First-principles data

r²SCAN predicts that CaSc2O4 (Pnma) has a clamped-ion permittivity ε∞ computed with the r2SCAN functional of 4.21.
r²SCAN gives RbC3O3 (C2/m) a clamped-ion permittivity ε∞ computed with the r2SCAN functional of 3.73.
r²SCAN gives Zn5Te4S (P3m1) a clamped-ion permittivity ε∞ computed with the r2SCAN functional of 7.32.
r²SCAN predicts that Cs2CrO4 (Pnma) has a clamped-ion permittivity ε∞ computed with the r2SCAN functional of 2.81.
r²SCAN predicts that zinc-blende AlP (F-43m) has a clamped-ion permittivity ε∞ computed with the r2SCAN functional of 7.33. Experiment gives it an electronic permittivity of 7.54.
r²SCAN predicts that CsCuAu2S2 (C2/m) has a clamped-ion permittivity ε∞ computed with the r2SCAN functional of 5.44.
r²SCAN predicts that Co2O3 (Pbcn) has a clamped-ion permittivity ε∞ computed with the r2SCAN functional of 12.94.
r²SCAN gives CuZn2GaTe4 (I-42m) a clamped-ion permittivity ε∞ computed with the r2SCAN functional of 9.43.